First-principles data

Task: estimate the DFT-r2SCAN result for In2TeS [Fmmm].
Answer: volume 30.2 Å³ per atom

Task: estimate the DFT-PBEsol result for MgNiZn [Imma] (-0.75% axial strain in the [100] direction).
Answer: volume 14.0 Å³ per atom

Task: estimate the DFT-PBEsol result for Ge2N2O [Cmc21] (-2.4% isotropic strain within the (100) plane).
Answer: volume 13.4 Å³ per atom
As measured, unstrained Ge2N2O (Cmc21) has a volume of 13.68 Å³/atom (diffraction).

Task: estimate the DFT-PBEsol result for barium aluminum tantalate [P4/mmm].
Answer: volume 12.7 Å³ per atom

Q: What does DFT-PBE give for RuPdGe2 [P21] (-1.2% isotropic strain within the (001) plane)?
A: The volume is 15.0 Å³ per atom.

Task: estimate the rigid-ion Morse (force field) result for MgZn4O5 [Cm] (-3.6% isotropic strain within the (100) plane).
Answer: volume 11.4 Å³ per atom

Q: What does LAK give for BAlN2 [R3m]?
A: The volume is 8.3 Å³ per atom.

Task: estimate the PET-OMat-S (machine-learned potential) result for In4AlGaN3P3 [P3m1].
Answer: volume 19.1 Å³ per atom